Simulation summary

r²SCAN predicts that CaO3(BrO3) in Cc has a ΔEf of -0.68 eV per atom.
r²SCAN+rVV10 gives CsNb2Cl7 in Fdd2, no. 43 a maximum altermagnetic spin splitting of 0.16 eV, an average AM spin splitting of 0.031 eV and a stabilization energy of the best altermagnetic state over the best non-altermagnetic state of 0.0 meV per magnetic atom.
a learned potential, on a structure that the potential relaxed and DFT didn't predicts that KBi5Fe2O12 in P1 has an equilibrium volume V0 from ML force field relaxation only (no DFT relaxation) of 13.92 A^3/atom, a MLIP formation energy (MLIP-relaxed structure, no DFT relaxation) of -1.258 eV per atom and a MLP-predicted formation energy with respect to competing phases for a structure relaxed by the MLP only, without DFT of 87 meV per atom.
r²SCAN predicts that SmMgSn in P4/nmm, no. 129 has a ΔEf of -0.64 eV per atom.
r²SCAN+rVV10 predicts that Eu3AsBr3 in Pm-3m, no. 221 has a largest local moment of 6.86 Bohr magnetons, a spontaneous magnetization of 1.09 T, an abs(P(EF)) of 100 % and an energy change from FM to the most stable non-FM ordering of 16 meV per magnetic atom.
r²SCAN+U predicts that Na3Fe4O8 in C2/m has a theoretical density of 4.15 g/cc and a formation energy with respect to competing phases of 31 meV per atom.
HSE predicts that rhombohedral double perovskite Sr2CrOsO6 has a largest local moment of 2.35 Bohr magnetons and a spontaneous magnetization of 0.00 T. Measurements on Sr2CrOsO6 (R-3) find an ordered moment of 2.03 μB (for Cr, 2 K, neutron powder diffraction) and a saturation moment per atom of 0.022 μB (polycrystal, 4.5 K, vibrating-sample magnetometry up to 35 T).
r²SCAN predicts that Mn2O3(OH) in Pmc2_1, no. 26 has a K0 of 115 GPa.
r²SCAN predicts that double perovskite La2MgTiO6 has a theoretical density of 6.06 g/cc, a formation energy with respect to competing phases of -29 meV per atom and an E_coh of 6.70 eV per atom.
r²SCAN gives U3B2N2 in P-6m2, no. 187 (remark: the magnetic order is undecided) a largest local moment of 1.65 Bohr magnetons, a spontaneous magnetization of 0.00 T, an abs(P(EF)) of 0.0 % and an energy change from FM to the most stable non-FM ordering of -3.3 meV per magnetic atom.
r²SCAN+rVV10 predicts that BaTaO2F3 in P4/nmm, no. 129 has a ΔEf of -3.68 eV per atom.
HSE predicts that NaGdSiS4 in Pnma, no. 62 has a computed band gap of 3.20 eV.
r²SCAN+U predicts that Mn2RuSbO6 in P1, no. 1 has a theoretical density of 6.12 g/cc and a formation energy with respect to competing phases of 56 meV per atom.
r²SCAN+U gives KNa3FeO5 in P-1, no. 2 an average volume per atom of 12.7 A^3/atom.
r²SCAN gives CaAgSi2 in Cmcm a total magnetic moment per atom of 0.00 μB/atom.
r²SCAN predicts that Sr3AlO4F in I4/mcm has a ΔEf of -3.35 eV per atom.